DFT results

At the r2SCAN level, CuAg₅ (space group P4/nmm) shows a density of 10.23 g/cm³, an energy above competing phases of 26 meV/atom, a cohesive energy of 3.01 eV/atom and a states at Fermi level of 0.27 per eV per atom.
According to HSE06, Li2LaAlO4 (space group P3121) has a calculated least direct gap of 5.58 eV, a density of 4.46 g/cm³ and an energy above competing phases of 38 meV/atom.
According to DD-r2SCANH with spin-orbit coupling, ThMgSbN (space group P4/nmm) has a calculated band gap of 1.2 eV.
According to r2SCAN+U, RbNiIO6 (space group P312) has a shear modulus of 31 GPa and a Young's modulus of 80 GPa.
According to r2SCAN, lanthanum nickel borocarbide (213) (space group I4/mmm) (without spin polarization) has a work function of 3.2 eV.
According to r2SCAN, Tl₂Sc₆Sb₃Te₆ (space group R3̄) has a bulk modulus of 36 GPa.
According to r2SCAN, Ti₄Ag₄SiC₂ (0001) (space group P6₃/mmc) has a work function of 4.2 eV.
According to r2SCAN+U, Ca₅Mn₄FeO₁₀ (space group C2/m) has a formation energy of -2.6 eV/atom.
At the r2SCAN+U level, B-type neodymium oxide (110) shows a surface energy of 1.1 J/m2.
At the r2SCAN+rVV10 level, GdYBi₁₆As₆Te₁₈ (space group P1) shows a volume of 33 Å³/atom.
According to r2SCAN, Ba₂Sr₂NiCu₄Ga (001) (space group P2₁/m) (without spin polarization) has a work function of 2.3 eV.
At the r2SCAN level, Cu5Si (space group P-62m) shows a shear modulus of 48 GPa and a Young's modulus of 130 GPa.
According to r2SCAN, YSi₃ (space group I4/mmm) has a net magnetic moment of 0.0 μB/atom.
At the r2SCAN level, Sc₅As₂Se (space group P4/nmm) shows a density of 4.70 g/cm³, an energy above competing phases of 24 meV/atom, a cohesive energy of 4.83 eV/atom and a states at Fermi level of 0.58 per eV per atom.
At the r2SCAN level, CsTlSn₂O₃ (space group P2₁3) shows a net magnetic moment of 0.0 μB/atom.
At the r2SCAN+rVV10 level, AgHf₃S₆ (space group P3̄1m) shows a net magnetic moment of 0.0 μB/atom.
According to the study of doping limits (r2SCAN+rVV10, against HSE06's band edges), MgZnTe₂ (space group P3m1) has a n-type doping limit below the conduction-band bottom of 0.08 eV.
According to HSE06, Gd7HfV7SiO32 (space group Cm) has a calculated band gap of 4.2 eV.
According to r2SCAN+U, potassium cuprate(III) (space group Pnma) has a shear modulus of 15 GPa and a Young's modulus of 39 GPa.
At the r2SCAN level, CaLaPd6B (space group F-43m) shows a formation energy of -0.7 eV/atom.
As measured, TiO2 (P42/mnm) has a volume of 10.38 Å³/atom (diffraction). According to HSE06, titanium dioxide (space group Pbcn) has a volume of 10 Å³/atom.
At the r2SCAN level, NaCoTiO₄ (010) (space group P1̄) (different surface termination, without spin polarization) (remark: may be polar) shows a surface energy of 1.3 J/m2.
According to the study of a defect (r2SCAN+rVV10, against HSE06's band edges), the point defect P(S) in LiCuGaAlS₄ (space group I4̄) has a defect's formation energy in mid-gap, under the growth that favours it of 1.11 eV, a peak energy of the acceptor's emission of 1.87 eV and a defect's classical barrier to capture of 3.15 eV.
When LiYF4 (I41/a) is measured, the optical gap is 10.7 eV (single crystal, reflection spectra). According to GW (G₀W₀@r2SCAN), scheelite YLF has a calculated band gap of 12.6 eV.
According to r2SCAN+rVV10, LiSn₂Te₃ (103) (space group Immm) has a surface energy of 0.3 J/m2.
At the HSE06 level, LaInBiN (space group P6₃mc) shows a calculated band gap of 0.8 eV.
At the r2SCAN level, Sr₃Ru₈O₁₈ (001) (space group C2/m) (remark: on the Sr side of (001), next to O and Sr) shows a barrier to splitting gaseous H2 in r2SCAN of 0.19 eV, a transition-state energy for splitting H2 in r2SCAN of 0.19 eV and an energy of H2's fragments side by side in r2SCAN of 0.15 eV.
At the r2SCAN level, β-tellurium trioxide (112̄0) shows an ionization energy of 9.0 eV.
According to r2SCAN+rVV10, Ag₂MgI₄ (space group I4̄) has a formation energy of -0.6 eV/atom.
According to r2SCAN, CsZr₁₄Ga₄Si₈Sb₂ (space group Immm) has a formation energy of -0.9 eV/atom.
According to r2SCAN+U, Na₂Ni₇O₁₄ (space group P1̄) has a bulk modulus of 70 GPa.
At the optB86b-vdW level, PbBi₂O₄ (space group R3̄m) shows a density of 8.32 g/cm³ and an energy above competing phases of 113 meV/atom.